First-principles data

| crystal | space group | system | functional | remark | result | measured |
|---|---|---|---|---|---|---|
| AuGdIn | P-62m, No. 189 | - | GGA-PBE | - | unit-cell parameter a 7.780 angstrom; cell length c 4.092 angstrom; density ρ 10.89 g/cm3; average nearest-neighbour interatomic distance 2.966 angstrom; shortest center-to-vertex distance in the Au coordination polyhedron 2.864 angstrom; maximum distance from Au to its first-shell neighbors 3.166 angstrom | a = 7.693, c = 3.991 Å (diffraction) |
| tetragonal zirconium oxysulfide | P4/nmm, No. 129 | +1% uniaxial strain along [110] | GW (G0W0@PBE) | - | calculated E_gap 1.56 eV | - |
| Hf3TiO8 | Cmmm | on the lattice of Hf3ZrO8 | r²SCAN | - | lowest optical phonon frequency at Γ (imaginary shown as negative) -288.2 cm⁻¹ | - |
| Cd2O6SnTi | R3, No. 146 | -1.6% biaxial strain in the (0001) plane | PBE+rVV10L | - | calculated E_gap 2.27 eV | - |
| In3ScN4 | P3m1 | - | SevenNet-0 (machine-learned potential) | without LO-TO splitting | ω_max(Γ) 565 cm⁻¹ | - |
| AuFeNiPt | Pmmm, No. 47 | - | EAM (force field) | not the ground state | G_H 49.79 GPa; Young's modulus (Voigt–Reuss–Hill average) 136.8 GPa; polycrystalline Poisson's ratio ν (Hill average) 0.374; longitudinal wave speed c_L in a polycrystal 3.967 km/s; transverse sound velocity v_t of the polycrystalline aggregate 1.778 km/s; θ_D^el 251.7 K | - |
| CdCu2MgO4 | P4mm, No. 99 | at 7.5 GPa | rev-vdW-DF2 | - | volume 11.3 Å³ per atom | - |
| NbPtTe4 | P2/m, No. 10 | at 4.5 GPa | LDA | - | density of electronic states g(E) within roughly 0.2 eV on either side of the Fermi level 0.643 states/eV per atom | - |
| N3Ta2W | P-6, No. 174 | -2.25% uniaxial strain along [0001] | GGA-PBE | - | density of electronic states g(E) within roughly 0.2 eV on either side of the Fermi level 0.361 states/eV per atom; elastic strain energy 9.125 meV per atom; σ_uniaxial (tensile > 0) -11.56 GPa | - |
| Bi2Cr2Cu2O9 | P21/c, No. 14 | - | PBE+U | - | largest atomic spin magnetic moment 1.970 μ_B | - |
| ThSi | P63/mmc | -3% uniaxial strain along [0001] | GGA-PBEsol | - | average electron speed at the Fermi level 2.592 10⁵ m/s; σ_uniaxial (tensile > 0) -5.833 GPa | - |
| Zn2SeTe | Pm | -1.5% biaxial strain in the (001) plane | r²SCAN | - | maximum distance from Te to its first-shell neighbors 2.628 angstrom; out-of-plane strain normal to (001) 0.845 % | - |